{"compound": "cuprite copper(I) oxide", "lab value": "volume 12.97 Å³/atom (diffraction)", "method": "SCAN", "volume [Å³/atom]": 13}
{"compound": "HfZr2C3", "space_group": "I4/mmm", "method": "PET-OMAD-S (machine-learned potential)", "volume [Å³/atom]": 13}
{"compound": "rocksalt zirconium carbide", "space_group": "Fm-3m", "lab value": "volume 12.98 Å³/atom (298 K, diffraction)", "method": "TPSS", "volume [Å³/atom]": 13}
{"compound": "PtCoO2 delafossite", "system": "(0001)-plane biaxial strain: +3%", "method": "CHGNet 0.3.0 (machine-learned potential)", "volume [Å³/atom]": 11}